Calculated properties

With LDA, we obtain for half-Heusler ZrPdGe (F-43m) a bulk modulus B0 of 154 GPa.

Calculations on Co1 F6 Na1 (R-3) with r²SCAN (remark: doubtful: two programs disagree under PBEsol) yield a theoretical density of 3.207 g/cm³, an a of 4.995 Å and a c lattice constant of 14.09 Å.

Calculations on Bi1 Hg4 P2 Rb1 (R-3m) with GGA-PBEsol yield a volume per atom of 28.0 Å3/atom.

With AM05, we obtain for Al5As2Sb3 (R3m) a hole effective mass (harmonic mean over directions) of 0.199 m_0.

With r2SCAN+rVV10, we obtain for Al1 Fr1 S2 (C2/c) a calculated smallest direct gap of 3.819 eV.

Calculations on La2Si (Cmcm) with optB88-vdW yield a DOS within ~0.2 eV of EF of 0.964 states/eV per atom.

Calculations on Pt1 Ta1 (P4/mmm) with LDA yield a DOS within ~0.2 eV of EF of 0.546 states/eV per atom and a ⟨vF⟩ of 6.436 10⁵ m/s.

Calculations on InBP2 (R3m) (+2.4% uniaxial strain along [1-100]) with HSE12s yield a calculated smallest direct gap of 0.682 eV.

Calculations on Au1 Ba2 Cl1 O2 (R-3m) (+1% isotropic strain within the (11-20) plane) with HSE yield a calculated smallest direct gap of 3.600 eV.

Calculations on CrIr3 (Pm-3m) (+1.5% biaxial strain in the (110) plane) with GGA-PBEsol yield a net spin moment of 0.30 μB/atom.

Calculations on Cs1 F6 H1 Hf1 (P1) with GGA-PBEsol (remark: doubtful) yield a volume per atom of 19.1 Å3/atom.

With GGA-PBEsol, we obtain for Mg1 Nb1 Zn2 (Fm-3m) an enthalpy of formation of 0.12 eV atom⁻¹.

With r2SCAN+rVV10, we obtain for Co4 Mn3 Zn1 (R-3m) a DOS within ~0.2 eV of EF of 0.917 states/eV per atom, a spin polarization near the Fermi level of 4.46 % and a largest single-site spin moment (m_max) of 3.118 μB.

With HSE, we obtain for Cu1 Pd5 (P4/mmm) (remark: without LO-TO splitting) a highest Γ-point phonon frequency of 224 cm^-1.

Calculations on Bi2 Mg1 S6 (C2/m) with HSE yield a calculated bandgap energy of 1.25 eV.

Calculations on In1 S2 Sc1 (R-3m) with optB88-vdW yield an enthalpy of formation of -1.61 eV atom⁻¹.

Calculations on Br1 Li4 N1 (R-3m) with r²SCAN yield a volume per atom of 13.5 Å3/atom.

With PET-MAD-S 1.6 (machine-learned potential), we obtain for C1 Hf2 Se1 (R-3m) a GH of 114.5 GPa, an E_VRH of 273.9 GPa, an elastic constant C11 of 298.4 GPa, an elastic constant C12 of 68.86 GPa, an elastic constant C13 of 74.08 GPa and an elastic constant C33 of 323.2 GPa.

Calculations on Al5P4As (Imm2) with r²SCAN yield an enthalpy of formation of -0.72 eV atom⁻¹.

Calculations on Ge3 Pb2 (R3m) with HSE yield an enthalpy of formation of 0.24 eV atom⁻¹.

With HISS, we obtain for In2GaAlSb3As (P1) (remark: doubtful) an average electron effective mass of 0.15 m_0.

With r²SCAN, we obtain for InGa4Sb5 (R3m) (+2.4% biaxial strain in the (0001) plane) (remark: without LO-TO splitting) a highest Γ-point phonon frequency of 218 cm^-1.

With GGA-PBEsol, we obtain for zincblende Si0.5Ge0.5 (-1.2% isotropic strain within the (110) plane) (remark: without LO-TO splitting) a highest Γ-point phonon frequency of 417 cm^-1. In experiments on Si0.5Ge0.5 (diamond-type random alloy, Fd-3m), the highest zone-centre phonon is 490 cm⁻¹ (film, 300 K, Raman scattering).

With mBEEF, we obtain for Sc3SeP2 (Immm) a calculated bandgap energy of 0.00 eV.